Simulation summary

| Formula | Symmetry | System | Theory | Mean atomic volume [Å³ per atom] | experimental value |
|---|---|---|---|---|---|
| LiSeAsS | Pm | - | PET-OMAD-S (machine-learned potential) | 19.6 | - |
| InSbCl6 | P312 | - | rVV10 | 28.4 | - |
| AgSnGaF6 | P312 | under an applied pressure of 15 GPa | r2SCAN meta-GGA | 12.4 | - |
| CaSnP2 | I-42d | - | PET-OMat-S (machine-learned potential) | 27.2 | - |
| chalcopyrite silver indium telluride | - | under an applied pressure of 1.5 GPa | HISS | 32.7 | AgInTe2 (I-42d) at ambient pressure: volume 33.02 Å³/atom (diffraction) |
| Hf4RhIn | P4/mmm | biaxially strained by -2.4% in the (001) plane | GGA-PBEsol | 19.8 | - |
| Co2CdGe2 | P-3m1 | - | GGA-PBEsol | 14.7 | - |
| SrAg2Ge2 | I4/mmm | - | SG4 | 20.8 | volume 21.49 Å³/atom (diffraction) |
| InGa3As4 | I-42m | at 1.5 GPa | r2SCAN meta-GGA | 23.6 | - |
| ScZr3O | Pm-3m | - | SOGGA11 | 18.8 | - |
| HfSe | P63/mmc | - | HISS | 18.9 | - |
| hafnium trisulfide (HfS3) | P21/m | - | HSE06+D3 | 20.6 | - |